Q: What does r²SCAN give for La2Ti4O11 (R3c)?
A: The average volume per atom is 11.3 Å³/atom.

Task: estimate the strained cells' stresses (r2SCAN) result for B20 osmium monosilicide (temperature: 600, bands: hse06, carriers: holes, doping: 19).
Answer: P-wave modulus M as provided to AMSET 342 GPa

Task: estimate the G0W0 with spin-orbit coupling result for Ga2GeTe (Pmc21).
Answer: calculated electronic band gap 0.87 eV

Q: What does GGA-PBEsol give for Ta$_3$In$_5$Pb$_2$Bi$_5$ (P4/nmm)?
A: The modulus of rigidity is 14 GPa and the modulus of elasticity is 38 GPa.

Task: estimate the GGA-PBEsol result for the (10-2) surface of Li2Cu5S5 (C2).
Answer: work function Φ 5.14 eV

Task: estimate the DD-r2SCANH with spin-orbit coupling result for SrCdO₂ (strontium cadmium oxide) (#62).
Answer: calculated electronic band gap 2.81 eV

Q: What does r²SCAN give for NbMoCH (P4/mmm)?
A: The formation energy from the elements is -0.26 eV atom⁻¹.

Task: estimate the r2SCAN+U result for MgW4O12 (P1).
Answer: formation energy from the elements -2.24 eV atom⁻¹

Q: What does r2SCAN+rVV10 give for Sr$_2$HfTe$_4$(201) (Pbam)?
A: The E$_{surf}$ is 0.43 J/m2.

Q: What does r2SCAN+DMFT at 600 K with a fixed double counting, paramagnetic, with an assumed rate for phonons give for CaMnB$_4$ (P4/mmm)?
A: The DMFT resistivity at 600 K is 142 μΩ-cm and the paramagnetic DMFT Seebeck coefficient at 600 K is 11 μV/K.

In experiments on NaTaO3 (Pnma), the volume is 12.54 Å³/atom (diffraction).
Task: estimate the r²SCAN result for orthorhombic NaTaO3 (Pnma).
Answer: average volume per atom 11.7 Å³/atom

Task: estimate the r2SCAN+U result for Ca$_2$CrNbO$_6$ (P2$_1$/c).
Answer: crystal density 4.65 g/cm3 and decomposition energy (negative if stable) -26 meV per atom

Q: What does r²SCAN give for Fe$_2$Ga (I4/mmm)?
A: The average volume per atom is 12.4 Å³/atom.

Q: What does r²SCAN give for Cu₂BeBS₄ (#121)?
A: The average volume per atom is 15.0 Å³/atom.

Task: estimate the HSE06, on the structure from r2SCAN+U, of the electrons alone, at long wavelengths result for nickel tungsten oxide (P$\bar{1}$).
Answer: refr. index 2.074 and linear birefringence 0.149

Task: estimate the r²SCAN result for ScHfCN (P4/mmm).
Answer: magnetization M 0.00 Bohr magnetons per atom